{"compound": "ordered Ga0.5Al0.5N", "space_group": "No. 160", "system": "(11-20) facet, film 4.7 angstroms in thickness", "method": "WC", "ionisation energy [eV]": 5.39}
{"compound": "alpha-Ga2O3", "space_group": "No. 167", "system": "(0001) facet, film 6.7 angstroms in thickness", "method": "HSE06@PBE", "ionisation energy [eV]": 8.50}
{"compound": "ordered In0.5Ga0.5Se", "space_group": "No. 6", "system": "sheet, 1-layer", "method": "PBE+D3(BJ)", "ionisation energy [eV]": 5.94}
{"compound": "Ga2AlP3", "space_group": "No. 156", "system": "(11-20) facet, film 5.8 angstroms in thickness", "method": "HSE06@PBE", "ionisation energy [eV]": 6.00}
{"compound": "AlSb", "space_group": "F-43m", "system": "(110) surface, 8.7 Å film", "expt.": "ionisation energy = 5.22 eV ((110) face)", "method": "DFT-PBEsol", "ionisation energy [eV]": 4.90}
{"compound": "ordered GaP0.5Sb0.5", "system": "(11-20) film, thickness of about 8 Å, with substitution of the outermost Sb by Bi", "method": "DFT-PBE", "ionisation energy [eV]": 4.64}
{"compound": "HfMoN2", "space_group": "No. 187", "system": "(11-20) facet, film 4.4 angstroms in thickness", "method": "DFT-PBE", "ionisation energy [eV]": 3.52}
{"compound": "orthorhombic ZnSb", "space_group": "Pbca", "system": "(001) surface, 4.0 Å film", "method": "DFT (r2SCAN)", "ionisation energy [eV]": 4.61}
{"compound": "YInB2N4", "space_group": "No. 8", "system": "(010) facet, film 7.2 angstroms in thickness", "method": "DFT (r2SCAN)", "ionisation energy [eV]": 4.35}
{"compound": "AlN", "system": "(11-20) facet, film 9.4 angstroms in thickness", "expt.": "AlN (P63mc): ionisation energy = 9.5 eV (air-exposed epitaxial film, unchanged after sputter and anneal, synchrotron ARUPS)", "method": "SCAN", "ionisation energy [eV]": 6.10}
{"compound": "LaLuO3", "space_group": "No. 156", "system": "(11-20) facet, film 5.6 angstroms in thickness", "method": "DFT-PBEsol", "ionisation energy [eV]": 3.95}
{"compound": "Si", "system": "(110) facet, 15.4 Å film with H-terminated surfaces", "method": "DFT (LDA)", "ionisation energy [eV]": 4.76}
{"compound": "Sn2GeSeTe2", "space_group": "No. 156", "system": "(11-20) facet, film 6.4 angstroms in thickness", "method": "HSE06@PBE", "ionisation energy [eV]": 4.92}
{"compound": "Na3As-type Na3Sb", "system": "(10-11) facet, film 8.3 angstroms in thickness", "expt.": "Na3Sb (P63/mmc): ionisation energy = 3.1 eV (film, effective photoemission threshold of photocathode)", "method": "revPBE", "ionisation energy [eV]": 2.65}
{"compound": "wurtzite BP", "space_group": "P63mc", "system": "(11-20) surface, 4.8 Å film", "method": "PBE+D4", "ionisation energy [eV]": 5.88}
{"compound": "Ga2AlAs3", "space_group": "No. 44", "system": "(010) facet, film 12.1 angstroms in thickness", "method": "MS2", "ionisation energy [eV]": 5.34}